Simulation summary

crystal; symmetry; case; functional; remark; result; expt.
Fe6CoNi; Amm2; -; DFT (PBEsol); -; "density of states within about 0.2 eV of the Fermi energy 1.023 states/eV per atom; electron spin polarization in an energy window around E_F -32.74 %; largest single-site spin moment (m_max) 2.488 Bohr magnetons"; -
InGaAsSb; P3m1; -; PET-OMat-S (machine-learned potential); -; average volume per atom 30 Å³ per atom; -
TiW3; C2/m, #12; -; PET-OMat-S (machine-learned potential); -; average volume per atom 16 Å³ per atom; -
Bi2InGaO6; P-6m2, #187; pressurized to 3 GPa; PBE0@PBE; -; calculated E_g 3.0 eV; -
Ag3AsO3; R3c, #161; -; SevenNet-0 (machine-learned potential); -; "G_VRH 18.86 GPa; E_Hill 51.57 GPa; elastic stiffness constant C11 84.99 GPa; elastic stiffness constant C12 47.81 GPa; elastic stiffness constant C13 53.84 GPa; elastic stiffness constant C33 109.0 GPa"; -
HfZrSe4; C2/m; +2.25% shear strain between [010] and [001]; PBE+D3(BJ); -; "strain energy 1.780 meV atom⁻¹; stress in shear 1.044 GPa"; -
Co2PtNiSi4; Pm, #6; -; GFN1-xTB (tight binding); doubtful: it relaxed to a cell whose proportions differ from the given one's by over 8%; average volume per atom 13 Å³ per atom; -
willemite-II Si3N4; -; -; SCAN; -; average volume per atom 10 Å³ per atom; Si3N4 (P63/m): volume = 10.40 Å³/atom (295 K, diffraction)
WRu3O8; Pmmm, #47; +1% biaxial (001) strain at constant perpendicular cell length; TPSS; -; density of states within about 0.4 eV of the Fermi energy 0.733 states/eV per atom; -
InGaP2; P3m1, #156; biaxially strained by -1.6% in the (0001) plane; HSE06@PBE; -; calculated direct band gap 1.304 eV; unstrained Ga0.5In0.5P (alloy, F-43m): band gap = 1.92 eV (298 K, totally disordered alloy, near 1:1 Ga:In)
SnGe2Si7; R3m, #160; -; revPBE; doubtful: it includes the strain energy of another functional's geometry; formation enthalpy 0.1 eV per atom; -
InGaAs2; P3m1, #156; biaxially strained by +0.8% in the (0001) plane; r²SCAN+SOC; doubtful: the gap is so narrow that the bands may be crossed or inverted; calculated direct band gap 0.037 eV; unstrained Ga0.5In0.5As (alloy, F-43m): band gap = 0.75 eV
MgCdSSe; P3m1; -2.4% biaxial strain in the (10-10) plane; DFT (PBE); -; ε(0) 9; -
Fe6CoPdNi2; P4mm, #99; -; DFT (PBEsol); -; average volume per atom 11 Å³ per atom; -
anatase TiO2; I41/amd; -3% biaxial strain in the (001) plane; DFT (PBEsol); -; "strain energy 17.52 meV atom⁻¹; avg. in-plane stress (+ = tension) -8.049 GPa"; -
NbTiWSi6; P2, #3; -; r2SCAN meta-GGA; -; average volume per atom 14 Å³ per atom; -
rock-salt CrN; Fm-3m, #225; -; MACE-MPA-0 (machine-learned potential); not the ground state; "longitudinal wave speed c_L in a polycrystal 5.553 km s⁻¹; transverse wave speed c_T in a polycrystalline solid 2.433 km s⁻¹; Debye temperature Θ_D from the average sound velocity 398.4 K"; -
Ga3P2Sb; P3m1, #156; -; r2SCAN meta-GGA; -; "G_VRH 46.10 GPa; E_Hill 114.5 GPa; elastic stiffness constant C11 140.8 GPa; elastic stiffness constant C12 42.10 GPa; elastic stiffness constant C13 35.27 GPa"; -
B2NP; R3m; -; GFN1-xTB (tight binding); -; calculated E_g 1.3 eV; -
SbVTe4; P-6m2, #187; -; PBE+D3(BJ); -; "density 7.075 g/cm3; mean distance to the closest neighbouring atom 2.869 Å; lattice parameter a 3.624 Å; c-axis lattice parameter 14.10 Å; average Te-site bond length (3 nearest neighbors) 2.869 Å"; -
SnSiGe2O8; P-1; -; DFT (PBE); -; formation enthalpy -1.8 eV per atom; -
Cu2PBr; P3m1, #156; -; optB88-vdW; doubtful: the k-mesh, or the interpolation on it, may be too coarse; density of states within about 0.4 eV of the Fermi energy 0.435 states/eV per atom; -
Mn5Sn3Ge4; I4mm; -; DFT (PBE); -; magnetization M 0.8 μB/atom; -
W2MoReS8; Pm, #6; -; rev-vdW-DF2; -; average volume per atom 18 Å³ per atom; -